DFT results

According to r²SCAN, K4OsO5 (C2) has a ΔEf of -1.55 eV/atom.

According to r²SCAN, Am2 Ba1 K2 O7 (I4/mmm) has a ΔEf of -2.55 eV/atom.

At the r²SCAN level, Au1 La1 Pt1 Sn2 (P2₁/m) shows a ΔEf of -0.87 eV/atom.

According to r²SCAN, MnFe3Al4 (P4/mmm) has a ΔEf of -0.26 eV/atom.

According to r²SCAN, Pt3 Yb1 (Pm3̄m) has a ΔEf of -0.87 eV/atom.

According to r²SCAN, Ag3 Mg4 Pt2 (C2/m) has a ΔEf of -0.47 eV/atom.

According to r2SCAN+rVV10, Cs1 Ga2 I8 Tl1 (P3̄) has a ΔEf of -0.82 eV/atom.

According to r²SCAN, Sc2MoRu3 (Cmmm) has a ΔEf of -0.43 eV/atom.

At the r²SCAN level, BaSrPtAg (F-43m) shows a ΔEf of -0.51 eV/atom.

According to r2SCAN+U, Ca1 Cu1 F6 Pd1 (P4₂nm) has a ΔEf of -2.47 eV/atom.

According to r²SCAN, Sr4Au5Zn2 (P2/m) has a ΔEf of -0.66 eV/atom.

According to r²SCAN, Ag2CoCr2S6 (C2/m) has a ΔEf of -0.60 eV/atom.

At the r2SCAN+rVV10 level, TmOCl (R-3m) shows a ΔEf of -3.59 eV/atom. Experiment gives it a formation enthalpy of -990 kJ/mol (powder, average of published experimental values).

According to r²SCAN, Al5 V4 (C2/m) has a ΔEf of -0.28 eV/atom.

According to r²SCAN, Co1 Pd2 Zr6 (P6̄2m) has a ΔEf of -0.33 eV/atom.

At the r2SCAN+rVV10 level, C6H10Br2N2 (P21/c) shows a ΔEf of -0.24 eV/atom.